MS2 gives ScTaSe2Te2 (P3m1) (remark: doubtful: it includes the strain energy of another functional's geometry) a formation energy per atom of -0.81 eV/atom. PET-OMat-S (machine-learned potential) predicts that TaSi4C5 (P3m1) has a formation energy per atom of -0.11 eV/atom. LDA gives SiGe5Sb8 (Pm) a formation energy per atom of 0.29 eV/atom. PBE+U gives RuCr2O6 (P42/mnm) a formation energy per atom of -1.90 eV/atom. PET-OMat-S+D3(BJ) (machine-learned potential) gives silicon diselenide (SiSe2) (P42/mnm) a formation energy per atom of -0.11 eV/atom. Measurements on SiSe2 (Ibam) find a formation enthalpy of -180 kJ/mol, or -0.61 eV/atom (298 K, thermochemical tables). PBE predicts that sodium orthovanadate (Na3VO4) (I-42m) has a formation energy per atom of -2.15 eV/atom. When Na3VO4 (phase not stated) is measured, the formation enthalpy is -2.28 eV/atom (298 K). rSCAN predicts that WMoN2 (P63/mmc) has a formation energy per atom of -0.42 eV/atom. PBEsol predicts that Ba3HfO5 (I4/mcm) (remark: doubtful: it includes the strain energy of another functional's geometry) has a formation energy per atom of -2.93 eV/atom. rSCAN gives Cd3MgZnSeTe4 (C222) (remark: doubtful: it includes the strain energy of another functional's geometry) a formation energy per atom of -0.68 eV/atom. PBEsol predicts that niobium pentoxide (Nb2O5) (P2/m) has a formation energy per atom of -2.75 eV/atom. As measured, Nb2O5 (P2/m) has a formation enthalpy of -454 kcal/mol (high-temperature form, 298 K). LDA predicts that Ca2MgPdZn (Imm2) (remark: doubtful: it includes the strain energy of another functional's geometry) has a formation energy per atom of -0.44 eV/atom. PBE+D3(BJ) predicts that InGa3Sb2As2 (Amm2) has a formation energy per atom of -0.15 eV/atom. LDA predicts that Zr2CSi (Pmmn) (remark: doubtful: it includes the strain energy of another functional's geometry) has a formation energy per atom of -0.70 eV/atom. PBE+D3(BJ) gives Mo4SSe7 (P3m1) a formation energy per atom of -0.72 eV/atom. revPBE predicts that SrFI (P63/mmc) has a formation energy per atom of -2.93 eV/atom. rev-vdW-DF2 gives WMoSeTe3 (P3m1) a formation energy per atom of -0.24 eV/atom. PBEsol predicts that Pb2ZrRuO6 (I4mm) has a formation energy per atom of -1.81 eV/atom. PBE gives HfNbSe4 (P2/m) (remark: doubtful: it includes the strain energy of another functional's geometry) a formation energy per atom of -1.03 eV/atom. PBE+D3(BJ) gives In4AlAs2Sb3 (Cm) a formation energy per atom of -0.12 eV/atom. PBEsol gives Sc4GaAlAs6 (P3m1) a formation energy per atom of -0.65 eV/atom. PBEsol predicts that Ba2Sn2Se3Te3 (Cm) has a formation energy per atom of -0.80 eV/atom. PBE predicts that ZrHfMo4N6 (P-3m1) has a formation energy per atom of -0.70 eV/atom. PBEsol predicts that Na6CSe (P-6m2) has a formation energy per atom of 0.15 eV/atom. PBEsol predicts that ZrTa2C3 (P21/m) has a formation energy per atom of -0.80 eV/atom.